compound	space group	method	V/N [Å³ per atom]	expt.
Co2Si	Fm-3m, cubic	r²SCAN+rVV10	11.8	Co2Si (Pnma): volume 10.89 Å³/atom (diffraction)
ZnBe3Te4	P-43m, cubic	OFR2	23.7	-
In2Ni2Te	P-6m2	LDA	19.0	-
NiAgY	Imma, orthorhombic	MACE-MPA-0 (machine-learned potential)	18.6	-
white tin (Sn)	-	optB86b-vdW	27.7	volume 27.06 Å³/atom (298 K, diffraction)
1T-HfSe2	-	rVV10	25.8	-
Li2TlSbBr6	R-3	PET-OMat-S (machine-learned potential)	34.1	-
BiRb3Se4	I-43m, cubic	LDA	32.3	-